Computed values

- double perovskite La₂LiMoO₆: HSE06 cell volume per atom 12.6 Å³/atom [measured: volume = 12.54 Å³/atom (295 K, diffraction)]
- Ta6Co16Si7 (space group Fm-3m): r2SCAN cell volume per atom 11.9 Å³/atom
- Al₂Au₇Li (space group I4/mmm): r2SCAN cell volume per atom 17.6 Å³/atom
- YCu2O4 (space group C2/c): r2SCAN+U cell volume per atom 10.9 Å³/atom